CrIr3 (space group Pm-3m), no spin
functional: PBE
volume: 13.8 Å³/atom

Dy2Ru3Ge5 (space group P4/mnc)
functional: r²SCAN
volume: 17.2 Å³/atom
experimental value: volume 17.01 Å³/atom (298 K, diffraction)

K2NaLu3O6 (space group C2/m)
functional: r²SCAN
volume: 14.7 Å³/atom

Sr2CoSbO6 (space group P-1)
functional: r²SCAN
volume: 12.4 Å³/atom

CsHf3ZrN5 (space group Pm), no spin
functional: r2SCAN+rVV10
volume: 18.2 Å³/atom

SrLa3Ga5Si (space group Amm2)
functional: r²SCAN
volume: 25.6 Å³/atom

LuAgGe (space group P-62m)
functional: r²SCAN
volume: 19.6 Å³/atom

BaLa3Ga6 (space group Amm2)
functional: r²SCAN
volume: 27.2 Å³/atom

CeHf2O6 (space group Pmmn)
functional: r2SCAN+rVV10
volume: 11.7 Å³/atom

K3VO4·3H2O (space group R3)
functional: r²SCAN
volume: 13.8 Å³/atom

AcIr2P (space group P6_222)
functional: r²SCAN
volume: 19.6 Å³/atom

RbBaBiF6 (space group Cm)
functional: r²SCAN
volume: 18.6 Å³/atom

Mo3P7 (space group Im-3m)
functional: r²SCAN
volume: 15.2 Å³/atom

TlInCl6 (space group C2)
functional: r2SCAN+rVV10
volume: 27.0 Å³/atom

Cu4HfS4 (space group P-42m)
functional: HSE06+D3
volume: 18.4 Å³/atom

Zr6N7 (space group C2/m)
functional: r²SCAN
volume: 14.3 Å³/atom